* AuSb2Sn in I-42d: r²SCAN DOS near E_F (about ±0.4 eV) 0.431 states/eV per atom
* ScSiTe3 in P-31m: rev-vdW-DF2 (remark: without LO-TO splitting) highest optical phonon frequency at Γ 497 cm^-1
* MgPt2Si2 in C2/m, (010) surface, 13.7 Å film: MACE-MPA-0 (machine-learned potential) E_surf 1.65 J/m^2
* CoHfIrSc in F-43m, neutral interstitial helium (He(i)), supercell size: 32 atoms: r2SCAN+rVV10 DOS near E_F (about ±0.4 eV) 0.352 states/eV per atom, spin polarization near E_F 52.03 %, cell spin magnetic moment 8.264 Bohr magnetons, highest spin moment of any atom 1.500 Bohr magnetons
* Y2ZnIn in Fm-3m, (110) surface, 5.1 Å film: HSE theoretical band gap E_g 0.00 eV
* LiNaNb2Se4(10-10) in P-3m1, 9.1 Å thick film: SOGGA theoretical band gap E_g 0.00 eV
* Cl3Co in P-31m, 2D sheet, 1-layer slab: HISS E_vac − E_CBM 4.76 eV
* Co5Cu2Ru in P-6m2: mBEEF DOS near E_F (about ±0.4 eV) 0.828 states/eV per atom, spin polarization near E_F -45.09 %, highest spin moment of any atom 1.826 Bohr magnetons
* SnHgS2 in P-1, (110) surface, 9.2 Å film: r2SCAN-L workfunction 4.75 eV
* Cr2GaC MAX phase in P63/mmc, Zr substituting for Ga, 12.5% Zr: r2SCAN+rVV10 DOS near E_F (about ±0.4 eV) 0.757 states/eV per atom
* AuCsSSe2(001) in C2/c, 14.1 Å thick film: GGA-PBEsol E_surf 0.12 J/m^2
* Bi2O5Sr2 in P21/m: SOGGA theoretical largest energy gap near the Fermi level 2.251 eV, theoretical gap between the highest occupied and lowest unoccupied levels 2.251 eV
* Fe2MnNi5Pt2 in C2/m, neutral antisite platinum on the nickel sublattice (Pt(Ni)) (next to 4 Fe, 3 Mn, 4 Ni and 1 Pt), 30-atom cell, chemical potentials of the pure elements: HSE (remark: doubtful: it includes the strain energy of another functional's geometry) energy of formation -0.43 eV
* L12 AgPt3, zirconium substituting for silver (Zr(Ag)), 1 out of 8: BEEF-vdW DOS near E_F (about ±0.4 eV) 0.855 states/eV per atom
* Li2TeS3 in P21/c, (001) surface, 7.7 Å film: HSE theoretical band gap E_g 1.86 eV [measured: bulk Li2TeS3 (P21/c): optical gap = 1.95 eV (at an unstated temperature, from the optical absorption spectrum)]
* Pd3W, slab model of the (100) surface, ~9 Å thick ({0001} of the parent hexagonal lattice), outermost Pd replaced by Au: HSE DOS near E_F (about ±0.2 eV) 0.568 states/eV per atom
* MgCd2S3 in Cmc21, (100) surface, 18.4 Å film: r2SCAN-L E_vac − E_CBM 4.01 eV
* CaGe2MnO7 in C2, chlorine substituting for oxygen (Cl(O)) (site 2 of 4), 1 out of 21: r²SCAN cell spin magnetic moment 10 Bohr magnetons, highest spin moment of any atom 3.311 Bohr magnetons
* AlCuSSe(010) in Cc, 7.6 Å thick film: HLE16 IP 7.08 eV
* CdHg2MgSe4 in P4mm: mBEEF DOS near E_F (about ±0.4 eV) 0.337 states/eV per atom
* Al2Ba3Sn6SrZn8 in Fmm2: r²SCAN mixing enthalpy with respect to P-4m2 Ba2Zn4AlSn3 and P-4m2 Sr2Zn4AlSn3 2.472 meV per atom
* Ca2MgRh4As3 in P-4m2, P substituting for As (4-fold site), 1 in 12: HSE DOS near E_F (about ±0.4 eV) 0.277 states/eV per atom
* CuInTe2(100) in Pmn21, 6.6 Å thick film: r²SCAN E_surf 0.31 J/m^2
* AlInN6Sc4 in P3m1: r²SCAN a 3.161 Å, lattice constant c 15.36 Å